Calculations on ScNi2P2 (scandium nickel phosphide) (space group I4/mmm) with DFT-r2SCAN yield an a-axis lattice constant of 3.735 Å, a unit-cell edge length c of 9.248 Å, a crystallographic density D_x of 5.774 g/cm^3, a mean nearest-neighbour (NN) spacing of 2.344 Å and a shortest interatomic distance of 2.204 Å.
Calculations on nickel-site palladium in intermetallic FeCo4Ni4 (space group I4/mmm) (1 out of 12) with DFT-r2SCAN yield an a-axis lattice constant of 7.430 Å, a unit-cell edge length c of 3.569 Å, an average distance from the impurity site to the 12 nearest atoms of 2.531 Å and a ΔV_atom/V_atom of 1.845 %.
Calculations on cadmium-site silicon in hexagonal CdTe (1 out of 18) with DFT-r2SCAN yield an a-axis lattice constant of 4.630 Å, a unit-cell edge length c of 7.621 Å, an average distance from the impurity site to the 4 nearest atoms of 2.857 Å and a ΔV_atom/V_atom of 0.269 %.
As measured, Pd (Fm-3m) has a = 3.89 Å (cubic). With DFT-r2SCAN, we obtain for face-centered cubic Pd an a-axis lattice constant of 3.906 Å.
Calculations on NiLaO6At (space group P312) with DFT-r2SCAN yield an a-axis lattice constant of 5.296 Å and a unit-cell edge length c of 5.193 Å.
With DFT-r2SCAN, we obtain for Cu substituting for Ta in TaAs (space group I41md) (1 in 18) an a-axis lattice constant of 3.446 Å, a unit-cell edge length c of 11.70 Å, an average distance from the impurity site to the 6 nearest atoms of 2.617 Å and a ΔV_atom/V_atom of -0.039 %.
In experiments on TbCuGe (P63mc), a = 4.249 Å (polycrystal, 300 K, powder XRD). With DFT-PBEsol, we obtain for TbCuGe (terbium copper germanide) (space group P63mc) an a-axis lattice constant of 4.202 Å, a unit-cell edge length c of 7.235 Å, a crystallographic density D_x of 8.859 g/cm^3, a mean nearest-neighbour (NN) spacing of 2.606 Å and a shortest interatomic distance of 2.447 Å.
With DFT-r2SCAN, we obtain for Nb substituting for Ta (next to 4 Mo and 4 W) in Ta4W3Mo (space group Pmmm) (1 in 16) an a-axis lattice constant of 3.225 Å, a b of 4.575 Å, a unit-cell edge length c of 9.089 Å, an average distance from the impurity site to the 8 nearest atoms of 2.792 Å and a ΔV_atom/V_atom of 0.016 %.
With DFT-r2SCAN, we obtain for phosphorus-site chlorine in Rh4SiP (space group R-3m) (1 out of 4) an a-axis lattice constant of 3.936 Å, a unit-cell edge length c of 19.14 Å, an average distance from the impurity site to the 8 nearest atoms of 2.408 Å and a ΔV_atom/V_atom of 0.783 %.
Calculations on PbCd5S6 (lead cadmium sulfide) (space group Pm) with DFT-r2SCAN yield an a-axis lattice constant of 7.095 Å, a b of 4.203 Å and a unit-cell edge length c of 10.63 Å.
Calculations on Sr3Pd3Si (strontium palladium silicide) (space group P-1) with DFT-r2SCAN yield an a-axis lattice constant of 4.368 Å, a b of 6.154 Å and a unit-cell edge length c of 14.54 Å.
Calculations on vanadium-site chromium in VNiGe (vanadium nickel germanide) (space group P63mc) (1 out of 12) with DFT-PBEsol (remark: doubtful: the cells may be in different spin or electronic states, so their differences needn't come from the stated change) yield an a-axis lattice constant of 4.045 Å, a unit-cell edge length c of 5.249 Å, an average distance from the impurity site to the 14 nearest atoms of 2.667 Å and a ΔV_atom/V_atom of -0.205 %.
Calculations on Ge4C (space group R-3m) with DFT-r2SCAN yield an a-axis lattice constant of 3.726 Å, a unit-cell edge length c of 46.00 Å, a crystallographic density D_x of 5.450 g/cm^3, a mean nearest-neighbour (NN) spacing of 2.183 Å and a shortest interatomic distance of 1.989 Å.
Calculations on magnesium-site calcium (site 1 of 2) in intermetallic Mg3CrPt12 (space group P4/mmm) (1 out of 6) with DFT-r2SCAN yield an a-axis lattice constant of 3.938 Å, a unit-cell edge length c of 15.76 Å, an average distance from the impurity site to the 12 nearest atoms of 2.837 Å and a ΔV_atom/V_atom of 1.418 %.
With DFT-PBEsol, we obtain for intermetallic Cu4Al (space group C2/m) an a-axis lattice constant of 4.537 Å, a b of 2.616 Å, a unit-cell edge length c of 10.31 Å, a crystallographic density D_x of 7.714 g/cm^3, a mean nearest-neighbour (NN) spacing of 2.527 Å and an average distance d_avg from Cu to the 12 nearest atoms of 2.575 Å.
Calculations on Ti3GaN2 (titanium gallium nitride) (space group P63/mmc) with DFT-r2SCAN yield an a-axis lattice constant of 2.998 Å and a unit-cell edge length c of 18.11 Å.
Calculations on Br substituting for O (site 1 of 2) in Sr2MnAsO6 (space group I4/m) (1 in 24) with DFT-PBEsol yield an a-axis lattice constant of 5.363 Å, a unit-cell edge length c of 8.322 Å, an average distance from the impurity site to the 2 nearest atoms of 2.404 Å and a ΔV_atom/V_atom of 6.649 %.
Calculations on praseodymium-site yttrium in PrRu2P2 (praseodymium ruthenium phosphide) (space group I4/mmm) (1 out of 5) with DFT-PBEsol yield an a-axis lattice constant of 4.022 Å, a unit-cell edge length c of 9.620 Å, an average distance from the impurity site to the 16 nearest atoms of 3.108 Å and a ΔV_atom/V_atom of -0.533 %.
Calculations on Sn substituting for Al in HfCu2Al (space group P63/mmc) (1 in 8) with DFT-r2SCAN yield an a-axis lattice constant of 4.190 Å, a unit-cell edge length c of 7.970 Å, an average distance from the impurity site to the 6 nearest atoms of 2.613 Å and a ΔV_atom/V_atom of 1.271 %.
Calculations on nickel-site palladium (next to 1 Co and 11 Ni) in intermetallic CoNi8 (space group I4/mmm) (1 out of 24) with DFT-PBEsol yield an a-axis lattice constant of 7.388 Å, a unit-cell edge length c of 3.483 Å, an average distance from the impurity site to the 12 nearest atoms of 2.502 Å and a ΔV_atom/V_atom of 1.748 %.
Calculations on intermetallic TiNbCo2Al2 (space group Pm) with DFT-r2SCAN yield an a-axis lattice constant of 2.930 Å, a b of 4.254 Å, a unit-cell edge length c of 6.794 Å, a crystallographic density D_x of 6.278 g/cm^3, a mean nearest-neighbour (NN) spacing of 2.482 Å and an average distance d_avg from Nb to the 12 nearest atoms of 2.786 Å.
Calculations on barium-site strontium in BaAg2BiAs (barium silver bismuth arsenide) (space group P4/nmm) (1 out of 8) with DFT-r2SCAN yield an a-axis lattice constant of 4.726 Å, a unit-cell edge length c of 11.73 Å, an average distance from the impurity site to the 17 nearest atoms of 3.673 Å and a ΔV_atom/V_atom of -0.440 %.
Calculations on Hg2AgBS4 (space group Pmn21) with DFT-r2SCAN yield an a-axis lattice constant of 7.797 Å, a b of 6.619 Å and a unit-cell edge length c of 6.456 Å.
With DFT-r2SCAN, we obtain for In substituting for Si (site 4 of 7) in GeSi7C7Sn (space group P3m1) (1 in 21) an a-axis lattice constant of 3.226 Å, a unit-cell edge length c of 21.77 Å, an average distance from the impurity site to the 3 nearest atoms of 2.202 Å and a ΔV_atom/V_atom of 2.043 %.